Computed values

Task: estimate the MACE-MPA-0+D3(BJ) (machine-learned potential) result for antiperovskite Sr3SnO.
Answer: average volume per atom 27 Å³ per atom

Q: What does GGA-PBEsol give for orthorhombic Hf2TiCoV4Ge4 (Amm2)?
A: The average volume per atom is 15 Å³ per atom.

Task: estimate the AM05 result for Li7TaO6 (R3) (-1.2% uniaxial strain along [0001]).
Answer: average volume per atom 9 Å³ per atom

Experimentally, unstrained HfSiO4 (I41/amd) has a volume of 10.73 Å³/atom (diffraction).
Q: What does r²SCAN give for zircon-type HfSiO4 (under biaxial strain of +1% in the (100) plane)?
A: The average volume per atom is 11 Å³ per atom.